Calculated properties

Q: What does DFT (PBEsol) give for T2-phase NbNaO3 (-0.5% biaxial strain in the (100) plane)?
A: The volume is 11.8 Å³ per atom.
In experiments on unstrained NbNaO3 (Pbcm), the volume is 11.88 Å³/atom (diffraction).

Q: What does MACE-MPA-0 (machine-learned potential) give for AlIn3N4 (space group #7) (+1% biaxial strain in the (001) plane)?
A: The volume is 14.7 Å³ per atom.

Task: estimate the DFT (PBE) result for Y3Sc4N7 (space group C2/m).
Answer: volume 12.9 Å³ per atom

Task: estimate the GFN1-xTB (tight binding) result for α-Ti (space group #194).
Answer: volume 18.2 Å³ per atom
In experiments on it, the volume is 17.66 Å³/atom (diffraction).

Q: What does DFT (PBE) give for BaSrZr2O6 (space group Cmmm)?
A: The volume is 14.8 Å³ per atom.

Q: What does SevenNet-l3i5 (machine-learned potential) give for ilmenite-type MnSnO3 (space group #148) (remark: not the ground state)?
A: The volume is 12.6 Å³ per atom.
Experimentally, MnSnO3 (R-3) has a volume of 12.02 Å³/atom (diffraction).

Task: estimate the MACE-MPA-0 (machine-learned potential) result for Mn2ReCSn (space group #123) (+0.5% biaxial strain in the (001) plane).
Answer: volume 12.9 Å³ per atom

Q: What does DFT (PBEsol) give for cubic InN (+3% biaxial strain in the (111) plane)?
A: The volume is 16.1 Å³ per atom.
When unstrained InN (P63mc) is measured, the volume is 15.39 Å³/atom (diffraction).

Q: What does WC give for LaPt2Si2 (space group P4/nmm)?
A: The volume is 18.2 Å³ per atom.

Q: What does PET-OMat-S (machine-learned potential) give for ZrHfO4 (space group #115) (-2% biaxial strain in the (001) plane)?
A: The volume is 11.1 Å³ per atom.

Task: estimate the DFT (r2SCAN) result for rock-salt InSe (space group Fm-3m).
Answer: volume 25.2 Å³ per atom

Task: estimate the DFT (PBE) result for ScTaO4 (space group Cmc21).
Answer: volume 13.1 Å³ per atom

Task: estimate the rigid-ion Morse (force field) result for MgGe2O5 (space group #2).
Answer: volume 10.5 Å³ per atom

Q: What does MACE-MPA-0+D3(BJ) (machine-learned potential) give for Sn3SrBa2O9 (space group #65)?
A: The volume is 14.1 Å³ per atom.

Task: estimate the DFT-LDA result for Bi3Te2Se (space group #156) (+0.5% biaxial strain in the (0001) plane).
Answer: volume 31.5 Å³ per atom

Q: What does MACE-MPA-0 (machine-learned potential) give for SnC7 (space group #215)?
A: The volume is 7.7 Å³ per atom.